GW (G0W0@r²SCAN) predicts that the orthorhombic KNa2P (100) surface [Pmmn, #59] (4.9 Å slab) has a calculated band gap of 1.3 eV. HSE06 gives a (001) film of MoCoNi2 (about 8 Å thick ({0001} on the underlying hexagonal axes)) a calculated band gap of 0.0 eV. r²SCAN+SOC gives rhombohedral Au6AgSn8 [R-3, #148] a calculated band gap of 0.0 eV. HISS gives monoclinic Cd3Zn2Se5 [Cm, #8] a calculated band gap of 2.2 eV. When Cd0.6Zn0.4Se (alloy, hexagonal wurtzite, P63mc) is measured, the band gap is 2.2 eV (film, 300 K, optical transmission).